First-principles data

Hf1 Se4 W1 (P-6m2, hexagonal) was studied in optB88-vdW, where its volume equals 23.3 Å³ per atom.
Within MACE-MPA-0 (machine-learned potential), Co1 F3 K1 (P4/mmm, tetragonal) (under 1.5 GPa) is found to have a volume of 13.9 Å³ per atom. In the lab, Co1 F3 K1 (Pm-3m) at ambient pressure shows a volume of 13.49 Å³/atom (diffraction).